Task: estimate the MACE-MPA-0 (machine-learned potential) result for BaMoF6 (space group R-3m, No. 166) (remark: without LO-TO splitting).
Answer: maximum zone-center phonon frequency (no LO-TO splitting) 558 1/cm

Task: estimate the PET-OMat-S (machine-learned potential) result for Sr2Se3 (space group I41md, No. 109) (at 1 GPa).
Answer: lowest optical-branch frequency at the BZ center (negative for an imaginary mode) 26.62 1/cm

Q: What does DFT (r2SCAN) give for La4Cu3Ge (space group Pmm2, No. 25)?
A: The density of states within about 0.2 eV of the Fermi energy is 1.070 states/eV per atom.

Q: What does hybrid DFT (HSE06) give for Cd3HgSe2STe (space group Cm)?
A: The theoretical band gap is 0.84 eV.

Q: What does DFT (r2SCAN) give for Ga4NP2As (space group I-42m, No. 121)?
A: The V/N is 18.1 A^3/atom.

Q: What does AM05 give for Ti4WCo5 (space group P4/mmm) (remark: doubtful: it includes the strain energy of another functional's geometry)?
A: The ΔE_f is -0.28 eV per atom.

Task: estimate the LDA (VWN) result for Y2CoZnC (space group P4/mmm).
Answer: theoretical band gap 0.00 eV

Task: estimate the PET-OMat-S (machine-learned potential) result for CaF2 (space group Fm-3m, No. 225) (+1.5% uniaxial strain along [110], other dimensions held).
Answer: E_strain 1.247 meV/atom and axial stress under uniaxial loading (tensile positive) 1.845 GPa

Task: estimate the DFT (r2SCAN) result for CaCo2SiGe (space group I4mm, No. 107).
Answer: density of states within about 0.2 eV of the Fermi energy 0.357 states/eV per atom, direction-averaged Drude plasma frequency 3.917 eV, intraband plasma frequency ω_p (E ∥ ab) 3.497 eV, ħω_p,c 4.644 eV, ρ_0λ averaged over transport directions 17.57 10⁻¹⁶ Ω m² and in-plane ρλ product 20.39 10⁻¹⁶ Ω m²

Task: estimate the MEAM (force field) result for MnCo (space group Pm-3m, No. 221) (+3.6% biaxial strain in the (110) plane).
Answer: V/N 11.8 A^3/atom

Task: estimate the DSH result for TlPbTeCl (space group R3m, No. 160).
Answer: theoretical smallest valence-to-conduction band gap at the same k-point 1.473 eV

Q: What does DFT (PBEsol) give for Sn2Ge4Si3C3 (space group Cm)?
A: The empirically estimated Vickers hardness is 7.223 GPa, the longitudinal sound velocity v_l (polycrystalline) is 5.588 km s⁻¹, the transverse sound velocity v_t of the polycrystalline aggregate is 3.078 km s⁻¹ and the Debye temperature from elastic wave velocities is 391.4 K.

Task: estimate the DFT (PBEsol) result for TaVSiC3 (space group P3m1).
Answer: ΔE_f 0.07 eV per atom

Q: What does hybrid DFT (HSE06) give for Sc3InAl2N6 (space group P-3m1, No. 164)?
A: The theoretical band gap is 2.30 eV.

Task: estimate the DFT (r2SCAN) result for Rb2InBiI6 (space group R-3).
Answer: V/N 48.6 A^3/atom

Q: What does DFT (PBEsol) give for Ta2SiGe (space group Cmmm, No. 65) (remark: without LO-TO splitting)?
A: The maximum zone-center phonon frequency (no LO-TO splitting) is 404 1/cm.

Task: estimate the DFT (PBEsol) result for Li2Be2PBi (space group P4mm, No. 99) (remark: doubtful: the gap is so narrow that the bands may be inverted).
Answer: electron band mass 0.30 m_0

Q: What does EV93 give for FrRbTiCl6 (space group F-43m, No. 216) (remark: doubtful)?
A: The electron band mass is 3.52 m_0.

Task: estimate the N12 result for Ti3Mo3IrCu (space group R3, No. 146).
Answer: V/N 14.9 A^3/atom

Task: estimate the DFT (r2SCAN) result for RhNi7 (space group Fm-3m, No. 225).
Answer: V/N 11.1 A^3/atom

Q: What does DFT (r2SCAN) give for Y2In2Se (space group R-3m, No. 166)?
A: The crystallographic density D_x is 6.213 g/cm^3, the average nearest-neighbor distance is 2.900 angstrom, the lattice parameter a is 4.420 angstrom, the unit-cell parameter c is 23.05 angstrom and the mean bond length between the In site and its 3 nearest neighbours is 2.734 angstrom.

Task: estimate the rev-vdW-DF2 result for Ca2MgAsSb (space group Cmc21, No. 36).
Answer: theoretical smallest valence-to-conduction band gap at the same k-point 1.180 eV

Task: estimate the TM result for ZrGe (space group P63/mmc, No. 194).
Answer: density of states within about 0.2 eV of the Fermi energy 0.158 states/eV per atom and avg. Fermi velocity v_F 5.434 10⁵ m/s

Q: What does DFT (PBEsol) give for Na2MgGeSe4 (space group I-4, No. 82) (at 1 GPa) (remark: doubtful: it relaxed to a cell whose proportions differ from the given one's by over 8%)?
A: The V/N is 25.3 A^3/atom.

Task: estimate the rev-vdW-DF2 result for Si4C3Ge (space group Pmm2, No. 25) (-1% biaxial strain in the (001) plane).
Answer: density of states within about 0.2 eV of the Fermi energy 0.105 states/eV per atom and average in-plane stress (tensile positive) -3.098 GPa

Task: estimate the hybrid DFT (HSE06) result for InTaO4 (space group I41/a, No. 88).
Answer: ΔE_f -2.33 eV per atom

Q: What does SevenNet-0 (machine-learned potential) give for Mg5HgO6 (space group P-6m2, No. 187)?
A: The modulus of rigidity (Hill average) is 35.39 GPa, the Hill Young's modulus E_H is 96.37 GPa, the elastic constant C11 is 159.0 GPa, the elastic constant C12 is 122.7 GPa, the elastic constant C13 is 79.46 GPa and the elastic constant C33 is 166.1 GPa.

Task: estimate the non-SCC DFTB (tight binding) result for coesite (SiO2) (+2.4% biaxial strain in the (100) plane).
Answer: V/N 11.3 A^3/atom
When unstrained SiO2 (C2/c) is measured, the volume is 11.38 Å³/atom (diffraction).

Q: What does WC give for ReAlPb (space group I4mm, No. 107)?
A: The V/N is 17.6 A^3/atom.

Task: estimate the DFT (r2SCAN) result for FeNi4Ge3 (space group P4/mmm) (remark: without LO-TO splitting).
Answer: maximum zone-center phonon frequency (no LO-TO splitting) 261 1/cm

Q: What does WC give for AgAlTe2 (space group I-42d, No. 122) (at 2 GPa)?
A: The theoretical smallest valence-to-conduction band gap at the same k-point is 1.255 eV.
Experimentally, AgAlTe2 (chalcopyrite, I-42d) at ambient pressure has a band gap of 2.35 eV.

Q: What does DFT (PBEsol) give for LiMgRhH6 (space group F-43m)?
A: The ε(0) is 13.8.